DFT results

With rVV10, we obtain for a neutral Sn vacancy (site 1 of 2) in Sn3Se4 (R-3m) (28-atom cell) a density of states within about 0.4 eV of the Fermi level of 0.502 states/eV per atom. As measured, bulk Ag3AuSe2 (I4132) has a band gap of 0.9 eV (powder, diffuse reflectance). Calculations on the (10-10) surface of Ag3AuSe2 (R32) (4.2 Å film) with HSE06 hybrid DFT yield a theoretical band gap of 2.22 eV. With r2SCAN meta-GGA, we obtain for TiCsO6I (P312, no. 149) (remark: doubtful) a hole mass (harmonic mean over directions) of 3.214 m_e. With r²SCAN+rVV10, we obtain for Mn2BaPAs (I4mm, no. 107) a spin polarisation near the Fermi level of 6.40 % and a largest spin moment on one atom of 2.921 μB.